Simulation summary

Crystal, Symmetry, Method, Volume [A^3/atom], observed
ordered GeTe0.5S1.5, #35, r2SCAN+rVV10, 25.6, -
LiCuO2, C2/m, DFT-r2SCAN, 9.3, -
Na2Rb, #194, DFT-r2SCAN, 53.5, -
Ga3Lu, #194, BEEF-vdW, 19.1, Ga3Lu (Pm-3m): volume 18.11 Å³/atom (diffraction)
BeLiSb, #186, r2SCAN+rVV10, 16.8, volume 16.78 Å³/atom (diffraction)
Y3V4O12, P21, DFT-r2SCAN, 11.3, -
Mg4O32PbSn3Te2Zn14, #5, DFT-HSE06, 11.5, -
AuCuGa, #189, DFT-r2SCAN, 14.8, -
FeMn2NaO6, #62, r2SCAN+U, 10.1, -
MoS24Sc23Se24, #1, DFT-r2SCAN, 21.4, -
Al3BCaO7, #5, DFT-HSE06, 11.4, -
HfN5NaSc2Ta, #8, DFT-r2SCAN, 11.3, -